Calculated properties

Calculations on BaMgOTe (space group R3m) with SevenNet-l3i5+D3(BJ) (machine-learned potential) yield a lowest optical phonon at the zone centre (negative if imaginary) of -107.1 cm⁻¹.

Calculations on ordered Pb2AlTa0.5Nb0.5O6 (space group I4/mmm) with PBE yield an elastic constant C13 of 111.9 GPa, an elastic constant C33 of 261.8 GPa and an elastic constant C44 of 103.7 GPa.

With PBE, we obtain for Fe2S3O12 (space group R-3) (+2% (0001) biaxial strain) a magnetic moment of 0.59 μB/atom.

Calculations on CoAg2Cu5 (space group P3m1) with EAM (force field) yield a shear modulus (Hill average) of 28.43 GPa, a Young's modulus (Hill average) of 79.12 GPa, an elastic constant C11 of 154.2 GPa, an elastic constant C12 of 110.1 GPa, an elastic constant C13 of 89.77 GPa and an elastic constant C33 of 212.8 GPa.

With r2SCAN+D3(BJ)-ATM, we obtain for LiCa3MgB3N6 (space group R-3m) (+3.6% (0001) biaxial strain, out-of-plane dimension fixed) a mean electronic relative permittivity of 4.077, a long-wavelength refractive index (mean over directions) of 2.019 and a birefringence (extraordinary less ordinary index) of -0.032.

With PBEsol, we obtain for CoMn (space group R-3m) (remark: doubtful) a density of 9.404 g/cm³, a mean distance to the nearest neighbour of 2.413 Å, a lattice constant a of 2.413 Å, a lattice constant c of 11.96 Å and a mean distance from the Mn site to its 12 nearest neighbours of 2.423 Å.

With PBE, we obtain for ordered Ge0.5Si2.5N4 (space group Pm) ([100] axis strained uniaxially by -0.8%) a lattice constant a of 7.656 Å, a lattice constant b of 2.958 Å, a lattice constant c of 7.746 Å, a density of 3.537 g/cm³, a mean distance to the nearest neighbour of 1.748 Å and a shortest distance from Si to its first shell of neighbours of 1.725 Å.

With PBEsol, we obtain for ordered Sn0.1Si0.4Ge0.5 (space group I-4) a hole mass (harmonic mean over directions) of 0.120 m_e.

With r2SCAN+rVV10, we obtain for HfSeS (space group P-3m1) (+3% (0001) biaxial strain, out-of-plane dimension fixed) a calculated smallest direct gap of 1.464 eV.

With PBEsol, we obtain for NbZrO4 (space group P-4m2) an elastic constant C33 of 312.6 GPa, an elastic constant C44 of 33.54 GPa, a Poisson's ratio (Hill average) of 0.336, a longitudinal speed of sound in a polycrystal of 6.882 km/s, a transverse speed of sound in a polycrystal of 3.421 km/s and an elastic Debye temperature of 519.0 K.

Calculations on Ga2O3 (gallium oxide) (space group Pbcn) (+1.2% (001) biaxial strain) with PBEsol yield a volume of 9.6 Å³/atom. Measurements on unstrained Ga2O3 (C2/m) find a volume of 10.44 Å³/atom (273 K, diffraction).

With PBE, we obtain for SmLa (space group R-3m) (-0.75% uniaxial strain along [1-100]) a magnetic moment of 3.30 μB/atom.